First-principles data

Within SG4, γ-tellurium dioxide (-2% axial strain in the [001] direction) is found to have a harmonic average of the effective mass of holes over crystal directions of 2.693 m_e, a median ħω of optical transitions of 5.929 eV, a strain energy of 0.990 meV per atom and a uniaxial stress σ (positive in tension) of -0.821 GPa.
copper aluminate spinel was studied in PET-OMat-S (machine-learned potential), where its volume per atom equals 9.7 A^3/atom. When it is measured, the volume is 9.40 Å³/atom (diffraction).
rhombohedral ordered Cd0.4Hg0.2Zn0.4Te [R3m, No. 160] (R3m ordering, 40% unlike pairs) was studied in r²SCAN, where its total energy with respect to the R3m configuration with 20% unlike-atom pairs equals -0.791 meV per atom.
Within HSE, orthorhombic Cs2K2ZrSe4 [C222, No. 21] is found to have an E_form of -1.39 eV/atom.
Within HSE12, cubic silver tetracyanoborate (AgBC4N4) [P-43m, No. 215] (-1.6% (001) biaxial strain) is found to have a computed Eg of 6.53 eV.
Within GGA-PBEsol, monoclinic BaLaAgSe3 [P2_1/m, No. 11] is found to have a median ħω of optical transitions of 4.764 eV.
Within revTPSS, orthorhombic ordered In0.8Al0.2P0.6As0.4 [Imm2, No. 44] is found to have a harmonic average of the effective mass of holes over crystal directions of 0.334 m_e and a median ħω of optical transitions of 3.968 eV.
orthorhombic ordered Si0.5Ge0.5O2 [Cmmm, No. 65] was studied in r²SCAN, where its density equals 5.332 g/cm³, its mean distance to the closest neighbouring atom equals 1.804 Å, its a equals 6.047 Å, its cell length b equals 6.112 Å, its c lattice constant equals 2.776 Å and its mean distance d_avg of the 6 nearest atoms from the Si site equals 1.794 Å.
orthorhombic Cu2CdSnTe4 [Aem2, No. 39] was studied in HSE, where its E_form equals -0.28 eV/atom.
Within r²SCAN, tetragonal MnRu5Si4 [P4/mmm, No. 123] (remark: not the ground state) is found to have a DOS within ~0.2 eV of EF of 0.333 states/eV per atom, a Voigt–Reuss–Hill shear modulus of 103.3 GPa, an isotropic Young's modulus in the Voigt–Reuss–Hill (VRH) scheme of 272.5 GPa, a stiffness matrix element C11 of 484.4 GPa, a stiffness matrix element C12 of 153.9 GPa and a stiffness matrix element C13 of 139.1 GPa.
Within r²SCAN, Sr3PtIn3Sn2 [P-62m] (-1% uniaxial strain along [0001]) is found to have a DOS within ~0.2 eV of EF of 0.372 states/eV per atom.
Heusler NbCo2Al [Fm-3m, No. 225] (-1.5% axial strain in the [001] direction) was studied in GGA-PBEsol, where its volume per atom equals 12.7 A^3/atom.
Within r²SCAN, trigonal HfNbCGe [P-3m1, No. 164] (+2.4% (11-20) biaxial strain) is found to have an a of 3.312 Å, a c lattice constant of 13.32 Å, a density of 9.551 g/cm³, a mean distance to the closest neighbouring atom of 2.374 Å, a smallest first-neighbour distance of germanium of 2.794 Å and a distance from germanium to the furthest atom in its first coordination sphere of 2.881 Å.
Within PET-OMat-S (machine-learned potential), rhombohedral TiTaCr2C4 [R-3m, No. 166] is found to have a K0 of 244 GPa.
Within TASK, tetragonal carbon dioxide (CO2) [P4_2/mnm, No. 136] (at p = 1.5 GPa) (remark: doubtful) is found to have a harmonic average of the effective mass of holes over crystal directions of 2.685 m_e.
tetragonal Nb6MoPd [I4/mmm, No. 139] was studied in MACE-MPA-0 (machine-learned potential), where its volume per atom equals 17.4 A^3/atom.
LaTiSbO6 [P312] was studied in r²SCAN, where its density equals 5.476 g/cm³, its mean distance to the closest neighbouring atom equals 2.028 Å, its a equals 5.230 Å, its c lattice constant equals 5.179 Å and its mean distance d_avg of the 6 nearest atoms from the Ti site equals 1.972 Å.
Within HISS+SOC, orthorhombic In4SiS3 [Pmmm, No. 47] is found to have a DOS within ~0.4 eV of EF of 0.234 states/eV per atom.
Within vdW-DF-C09, Ti2O3 [Ia-3] is found to have a computed Eg of 0.00 eV. In the lab, Ti2O3 (corundum, R-3c) shows a band gap of 0.1 eV (approximate, low-temperature insulating phase).
MgBi2O6 [P-31m] was studied in GGA-PBEsol (remark: without LO-TO splitting), where its highest optical phonon frequency at Γ equals 550 cm-1.
Within OFR2, trigonal ordered Zr0.2Ti0.8Se2 [P-3m1, No. 164] is found to have a DOS within ~0.4 eV of EF of 0.325 states/eV per atom.
Within GGA-PBEsol, cubic PuAl3 (remark: not the ground state) is found to have a stiffness matrix element C12 of 50.70 GPa, a stiffness matrix element C44 of 72.73 GPa, a maximum local spin moment of 4.757 μ_B, a VRH Poisson's ratio of 0.202, a polycrystalline longitudinal elastic wave velocity vl of 4.861 km s⁻¹ and a transverse elastic wave velocity in the polycrystal of 2.972 km s⁻¹.
Within r²SCAN, orthorhombic Co4CO [Fdd2, No. 43] is found to have a DOS within ~0.4 eV of EF of 0.772 states/eV per atom, a spin polarization near the Fermi level of -66.89 % and a maximum local spin moment of 1.718 μ_B.
Within r²SCAN, triclinic GaSeTe [P1, No. 1] is found to have a lowest zone-center optical phonon frequency (negative if imaginary) of 48.87 cm-1.
beta-bismuth oxide (under uniaxial strain of +1% in the [110] direction, other dimensions fixed) was studied in LMBJ, where its computed Eg equals 2.74 eV. As measured, unstrained Bi2O3 (β, tetragonal, P-421c) has a band gap of 2.58 eV.
Within WC, rhombohedral AgVF6 [R-3, No. 148] is found to have a volume per atom of 14.6 A^3/atom.
Within GAM, rhombohedral ordered GeS0.2Se0.6Te0.2 [R3m, No. 160] (R3m ordering, 7% unlike pairs) (remark: doubtful: it includes the strain energy of another functional's geometry) is found to have a total energy with respect to the R3m configuration with 29% unlike-atom pairs of 0.580 meV per atom.
Fe [Fm-3m] (+0.5% uniaxial strain along [111]) was studied in PET-OMat-S (machine-learned potential), where its strain energy equals 0.203 meV per atom and its uniaxial stress σ (positive in tension) equals 1.085 GPa.
orthorhombic Ag2CdGeS2Se2 [Fmm2, No. 42] was studied in MACE-MPA-0+D3(BJ) (machine-learned potential), where its lowest zone-center optical phonon frequency (negative if imaginary) equals 25.15 cm-1.
Nb2Cu3 [I4/mmm] was studied in PET-OMat-S (machine-learned potential), where its lowest zone-center optical phonon frequency (negative if imaginary) equals 122.7 cm-1.
Within MACE-MPA-0 (machine-learned potential), tetragonal LaYBiO2 [P4/mmm, No. 123] is found to have a lowest zone-center optical phonon frequency (negative if imaginary) of 26.15 cm-1.
triclinic C6H6In2Cl2Se4 [P-1, No. 2] (at p = 1 GPa) was studied in r²SCAN+D3(BJ), where its computed Eg equals 3.27 eV.